According to PET-OMAD-S (machine-learned potential), LiAu2As2 (lithium gold arsenide) (I4/mmm, #139) has a lowest optical phonon at the zone centre (negative if imaginary) of -57.79 cm⁻¹.
At the MACE-MPA-0 (machine-learned potential) level, intermetallic MnPd2Cu (Fm-3m, #225) shows a volume of 14.3 Å³/atom.
According to PET-OMat-S (machine-learned potential), a nanosheet of ordered W0.5Mo0.5Te2 (in-plane uniaxial ε = -0.75%, ⊥ shortest lattice translation) has an energy relative to the unstrained cell of 0.551 meV/atom and a uniaxial stress, positive in tension of -0.610 N/m.
At the PBE level, TiNb2N3 (titanium niobium nitride) (I4/mmm, #139) (uniaxial [110] strain of -1%) shows a volume of 10.3 Å³/atom.
According to rev-vdW-DF2, CsCl-type TlI (Pm-3m, #221) has a shear modulus (Hill average) of 9.70 GPa, a Young's modulus (Hill average) of 25.22 GPa, an energy relative to the Cmcm structure of 8.31 meV/atom, a Poisson's ratio (Hill average) of 0.299 and a longitudinal speed of sound in a polycrystal of 2.137 km/s.
According to rev-vdW-DF2, CdI2-type SnSe2 ([1-100]–[0001] shear strain: +3.6%) has a lowest optical phonon at the zone centre (negative if imaginary) of 117.5 cm⁻¹.
At the PET-MAD-S 1.6 (machine-learned potential) level, Sn2GePb (P-4m2, #115) shows a shear modulus (Hill average) of 18.32 GPa, a Young's modulus (Hill average) of 48.14 GPa, an elastic constant C11 of 71.22 GPa, an elastic constant C12 of 24.39 GPa, an elastic constant C13 of 34.66 GPa and an elastic constant C33 of 58.71 GPa.
At the SevenNet-l3i5 (machine-learned potential) level, intermetallic Ti4Mo2AlSn (R-3m, #166) (remark: without LO-TO splitting) shows a highest zone-center phonon frequency of 368 cm-1.
According to AM05, intermetallic NiCu3 (Cmmm, #65) (1.5 GPa) has a density of states within about 0.2 eV of the Fermi level of 0.500 states/eV per atom and a mean Fermi velocity of 5.524 10⁵ m/s.
At the EAM (force field) level, intermetallic Co2Pd (P-3m1, #164) shows a volume of 12.6 Å³/atom.
At the MACE-MPA-0 (machine-learned potential) level, ordered In0.5Ga0.5Se0.5Te0.5 (C2, #5) shows a formation energy of -0.37 eV/atom.
At the MACE-MPA-0 (machine-learned potential) level, ordered Sn0.5Ge0.25Si0.25O2 (Pmmm, #47) (uniaxial [100] strain of +1.6%) shows an energy relative to the unstrained cell of 2.478 meV/atom and a uniaxial stress, positive in tension of 4.550 GPa.
According to AM05, Ge2Ga2Te5 (R3m, #160) (remark: doubtful: it includes the strain energy of another functional's geometry) has a formation energy of -0.16 eV/atom.
According to PBE, WNiAl3 (I4mm) (on the lattice of WRuAl3) has a mean distance to the nearest neighbour of 2.610 Å and a mean distance from the Ni site to its 14 nearest neighbours of 2.804 Å.
At the PBE level, beta-Si3N4 ([1-100]–[11-20] shear strain: +1.5%) shows a mean electron effective mass of 0.50 m_e. In experiments on Si3N4 (amorphous), the electron mass is 0.5 m_e (film, approximate value).
At the GFN1-xTB (tight binding) level, MoSSe (P63mc, #186) (ε_biax = +0.75% in the (0001) plane) (remark: doubtful: it relaxed to a cell whose proportions differ from the given one's by over 8%) shows a volume of 19.2 Å³/atom.
According to PBEsol, Zn3CS (P3m1, #156) has a density of states within about 0.2 eV of the Fermi level of 0.075 states/eV per atom.
At the r2SCANh level, rutile GeO2 (10 GPa) shows a calculated band gap of 3.83 eV. In the lab, GeO2 (rutile, P42/mnm) at ambient pressure shows a band gap of 4.68 eV.
At the PBEsol level, Mg2SeTe (R3m) shows a volume of 29.6 Å³/atom.
According to PBE, fluorite ZrO2 has a bulk modulus of 236 GPa. In experiments on ZrO2 (cubic, Fm-3m), the bulk modulus is 239 GPa (film, nanostructure, nanocrystalline, 5-10 nm grains, stabilizer-free, derived from indentation, nanoindentation).
According to PBE, MgSn5As4 (P-42m) has a volume of 30.5 Å³/atom.
At the PBEsol level, InGaN2 (Cm) shows a calculated band gap of 0.33 eV. As measured, In0.5Ga0.5N (alloy, wurtzite, P63mc) has a band gap of 1.75 eV (film, 295 K, optical absorption).
According to PET-OMAD-S (machine-learned potential), TiVC2 (P4/mmm) (remark: without LO-TO splitting) has a highest zone-center phonon frequency of 679 cm-1.
At the PBEsol level, CuZnO2 (copper zinc oxide) (P4/nmm, #129) shows a volume of 12.6 Å³/atom.
According to PBEsol, intermetallic Co4FePt3 (I4/mmm, #139) (ε_biax = +3% in the (001) plane) has a calculated band gap of 0.00 eV.
At the GFN1-xTB (tight binding) level, diamond cubic Sn shows an energy relative to the β-tin structure of 642.4 meV/atom.
At the PBE+D3(BJ) level, demicheleite-(Br) (BiSBr) (Pnma, #62) (uniaxial [010] strain of +2.25%) shows a longest distance from Bi to its first shell of neighbours of 3.048 Å and a mean transverse strain of -0.871 %.
According to PBE, SnSi3CGe3 (Cm, #8) (uniaxial [010] strain of -0.75%) has a lattice constant a of 12.74 Å, a lattice constant b of 3.761 Å, a lattice constant c of 6.813 Å, a density of 4.469 g/cm³, a mean distance to the nearest neighbour of 2.217 Å and a shortest distance from Sn to its first shell of neighbours of 2.263 Å.
At the MACE-MPA-0 (machine-learned potential) level, SnPbZr2O6 (tin lead zirconium oxide) (Pmm2, #25) (remark: without LO-TO splitting) shows a highest zone-center phonon frequency of 664 cm-1.
At the PBE level, TaWMo2Si8 (tantalum tungsten molybdenum silicide) (I-4m2, #119) (ε_biax = +2% in the (001) plane) shows a volume of 14.4 Å³/atom.
According to MEAM (force field), intermetallic MnCo4Ni3 (P-4m2, #115) has a volume of 11.2 Å³/atom.
According to PBEsol, In4PSb3 (P-4m2) has a lowest optical phonon at the zone centre (negative if imaginary) of 35.43 cm⁻¹.